First-principles data

formula & space group & system & method & remark & result \\
\hline
Zr$_{16}$Bi$_{15}$LuO$_{56}$ & R-3m, #166 & - & r²SCAN & - & magnetic moment per atom 0.00 μB/atom \\
beta-FeMoO4 & C2/m & - & r²SCAN+U+rVV10 & - & maximum local magnetic moment 3.45 Bohr magnetons; spontaneous magnetization 0.00 T; energy by which FM order is favored over the best competing order -1 meV per magnetic atom \\
Bi3OSe3 & P63/m & - & r²SCAN+rVV10 & - & volume 28.0 Å³/atom \\
Pd$_6$TiCa & P4/mmm, #123 & - & r²SCAN & - & ΔH$_f$ -0.60 eV per atom \\
Zn$_8$Ge$_4$Si$_4$BiP$_{15}$(10-1) & P1, #1 & - & r²SCAN & - & surface energy γ 0.93 J m⁻² \\
Ni$_3$Fe$_2$(11-2) & C2/m, #12 & - & PET-MAD, on structures that it relaxed and DFT didn't & on (11−2) & energy barrier for dissociating gaseous H$_2$ on the surface from a machine learning force field (MLFF), with structures optimised by the same model 0.00 eV \\
YBrF$_2$ & P2$_1$/m, #11 & - & HSE06 & - & calculated E$_g$ 5.42 eV \\
USc$_3$N$_4$ & Cmmm, #65 & - & r²SCAN & - & maximum local magnetic moment 1.21 Bohr magnetons; spontaneous magnetization 0.00 T; magnitude of the spin polarisation P at the Fermi energy 0.00 %; energy by which FM order is favored over the best competing order -15 meV per magnetic atom \\
CoFe$_8$(310) & I4/mmm, #139 & - & r²SCAN & - & E$_{vac}$ − E$_F$ 4.00 eV \\
Ni7Ir3 & C2/m & - & r²SCAN & - & elongation of the Wulff shape 1.009; equilibrium crystal shape (ECS) flatness 1; Wulff-averaged surface energy 2.20 J m⁻²; formation energy of a 5 nm nanoparticle 0.252 eV per atom; Wadell sphericity of the Wulff polyhedron 0.91 \\
Ga$_3$SiCN$_3$(120) & Pmn2$_1$, #31 & - & r²SCAN+rVV10 & - & E$_{vac}$ − E$_{VBM}$ 5.42 eV \\
perovskite MnGdO$_3$ & - & - & HSE06 & - & calculated minimum direct band gap 1.80 eV \\
Na3GdI6 & C2 & - & an estimate of Ce³⁺'s light (PBEsol ΔSCF and a learned potential's force constants) & - & estimated ΔE$_{Stokes}$(Ce³⁺) 0.13 eV; estimated spectral width of each of the two luminescence bands of trivalent cerium at 300 K 139 meV \\
ZnNi$_6$W & Cmmm, #65 & - & r²SCAN & the magnetic order is undecided & maximum local magnetic moment 0.37 Bohr magnetons; spontaneous magnetization 0.09 T; magnitude of the spin polarisation P at the Fermi energy 35 %; energy by which FM order is favored over the best competing order 0.0 meV per magnetic atom \\
CsSb2Se4 & P-1 & - & HSE06 & - & calculated E$_g$ 1.57 eV \\
WSn$_7$Zn$_8$Cu$_{16}$S$_{32}$ & I-4, #82 & - & r²SCAN & - & ΔH$_f$ -0.56 eV per atom \\
CeB4 & P4/mbm & (221) surface & r²SCAN & - & E$_{vac}$ − E$_F$ 3.43 eV \\
Zn$_3$CdS$_4$ & P-43m, #215 & - & HSE06+D3 & - & volume 20.4 Å³/atom \\
Ni$_7$Co & Fm-3m, #225 & - & r²SCAN & - & ΔH$_f$ 0.00 eV per atom \\
HgMg$_3$Te$_4$ & I-42m, #121 & - & r²SCAN & - & volume 34.2 Å³/atom \\
Zn$_2$Rh$_2$B & Cmcm, #63 & - & r²SCAN & - & magnetic moment per atom 0.00 μB/atom \\
AlInBeTe$_4$ & I-4, #82 & - & G₀W₀@r²SCAN & - & calculated E$_g$^G₀W₀ 2.12 eV \\
cubic MgPb$_2$TeO$_6$ & - & - & HSE06+D3 & - & calculated E$_g$ 4.22 eV \\
SnGaCa$_2$N & P2$_1$/m, #11 & - & r²SCAN & - & mass per unit volume 4.20 g cm⁻³; E$_{compound}$ − E$_{competing}$ phases 33 meV per atom; E$_{coh}$ 3.79 eV per atom; DOS at the Fermi level 0.09 per eV per atom \\